Calculated properties

stannite Cu2ZnSiTe4 in I-42m by DFT (r2SCAN) => ε_elec from r2SCAN 11.11
monoclinic copper diphosphide in P21/c, No. 14 by DFT (r2SCAN) => ε_elec from r2SCAN 14.50; vs expt.: CuP2 (monoclinic, P21/c): electronic permittivity = 10.5 (film, 300 K, spectroscopic ellipsometry)
monoclinic TlKO in C2/m, No. 12 by DFT (r2SCAN) => ε_elec from r2SCAN 4.70
monoclinic MoLaO5 in P21/c, No. 14 by DFT (r2SCAN) => ε_elec from r2SCAN 3.54
monoclinic Ag3KTe2 in C2/m, No. 12 by DFT (r2SCAN) => ε_elec from r2SCAN 8.36
Mg3HgS4 in P-43m by DFT (r2SCAN) => ε_elec from r2SCAN 4.62
BaBi2O6 in P-31m by DFT (r2SCAN) => ε_elec from r2SCAN 3.97
BSe in R-3m by DFT (r2SCAN) => ε_elec from r2SCAN 6.42